DFT results

SrSiF6 (Fm-3m) by DFT (PBEsol) (remark: without LO-TO splitting) → maximum zone-center phonon frequency (no LO-TO splitting) 708 cm⁻¹
rubidium tellurite (P321), -0.75% equibiaxial strain in (0001) by PET-OMAD-S (machine-learned potential) (remark: without LO-TO splitting) → maximum zone-center phonon frequency (no LO-TO splitting) 736 cm⁻¹
In2ZnZrN4 (Pm) by MACE-MPA-0 (machine-learned potential) (remark: without LO-TO splitting) → maximum zone-center phonon frequency (no LO-TO splitting) 599 cm⁻¹
Si₄C₃Ge (Pmm2), +2% biaxial strain parallel to (001), zero out-of-plane strain by PET-MAD-S 1.6 (machine-learned potential) (remark: without LO-TO splitting) → maximum zone-center phonon frequency (no LO-TO splitting) 747 cm⁻¹
ordered AgIn₀.₅Al₀.₅SSe (C2) by hybrid DFT (HSE06) (remark: without LO-TO splitting) → maximum zone-center phonon frequency (no LO-TO splitting) 424 cm⁻¹
NaAlSi (P-6m2) by GAM (remark: without LO-TO splitting) → maximum zone-center phonon frequency (no LO-TO splitting) 464 cm⁻¹
LaMoN₃ (Ama2) by DFT (r2SCAN) (remark: without LO-TO splitting) → maximum zone-center phonon frequency (no LO-TO splitting) 927 cm⁻¹
NbPtSi (P6₃mc) by DFT (PBEsol) (remark: without LO-TO splitting) → maximum zone-center phonon frequency (no LO-TO splitting) 339 cm⁻¹
LuCuGe (P6₃/mmc), constrained to the LuCuSi lattice by DFT (PBEsol) (remark: without LO-TO splitting) → maximum zone-center phonon frequency (no LO-TO splitting) 281 cm⁻¹
MgLuYAl (F-43m) by DFT (PBEsol) (remark: without LO-TO splitting) → maximum zone-center phonon frequency (no LO-TO splitting) 244 cm⁻¹
ScTiNO₂ (I2₁2₁2₁) by MACE-MPA-0 (machine-learned potential) (remark: without LO-TO splitting) → maximum zone-center phonon frequency (no LO-TO splitting) 789 cm⁻¹
ordered Ga₀.₈Al₀.₂P₀.₈Sb₀.₂ (Imm2), -2% equibiaxial strain in (001) by hybrid DFT (HSE06) (remark: without LO-TO splitting) → maximum zone-center phonon frequency (no LO-TO splitting) 456 cm⁻¹
SrGa₂P₂ (P6₃/mmc) by optPBE-vdW (remark: without LO-TO splitting) → maximum zone-center phonon frequency (no LO-TO splitting) 305 cm⁻¹
Zn4NiAu (P4/mmm) by MACE-MPA-0 (machine-learned potential) (remark: without LO-TO splitting) → maximum zone-center phonon frequency (no LO-TO splitting) 193 cm⁻¹
ordered W₀.₅Mo₀.₅Si₀.₅Ge₁.₅ (Amm2) by DFT (PBEsol) (remark: without LO-TO splitting) → maximum zone-center phonon frequency (no LO-TO splitting) 343 cm⁻¹
CsKNaSb (P-3m1), -1.5% uniaxial strain along [11-20] by DFT (r2SCAN) (remark: without LO-TO splitting) → maximum zone-center phonon frequency (no LO-TO splitting) 152 cm⁻¹
monoclinic zirconium(IV) oxide by DFT (r2SCAN) (remark: without LO-TO splitting) → maximum zone-center phonon frequency (no LO-TO splitting) 748 cm⁻¹ [measured: highest zone-centre phonon 753 cm⁻¹ (monoclinic, powder, Raman spectroscopy)]
SrAlGaSe₄ (Ama2), constrained to the BaAlGaSe₄ lattice by DFT (r2SCAN) (remark: without LO-TO splitting) → maximum zone-center phonon frequency (no LO-TO splitting) 386 cm⁻¹
ScCoIr₂B₂ (Cccm), +2% equibiaxial strain in (010) by DFT (r2SCAN) (remark: without LO-TO splitting) → maximum zone-center phonon frequency (no LO-TO splitting) 782 cm⁻¹
Ta₂O₃ (C2/c) by DFT (PBEsol) (remark: without LO-TO splitting) → maximum zone-center phonon frequency (no LO-TO splitting) 636 cm⁻¹
A15 V₃As (Pm-3n) by HISS (remark: without LO-TO splitting) → maximum zone-center phonon frequency (no LO-TO splitting) 314 cm⁻¹
Ba₃Mg₂As₄ (C2/m), at p = 1.5 GPa by DFT (PBEsol) (remark: without LO-TO splitting) → maximum zone-center phonon frequency (no LO-TO splitting) 274 cm⁻¹
AlBAs₂ (R3m), uniaxially strained by -1% along [1-100] by DFT (PBEsol) (remark: without LO-TO splitting) → maximum zone-center phonon frequency (no LO-TO splitting) 632 cm⁻¹
MgRuSn2O6 (C2/m) by MACE-MPA-0 (machine-learned potential) (remark: without LO-TO splitting) → maximum zone-center phonon frequency (no LO-TO splitting) 517 cm⁻¹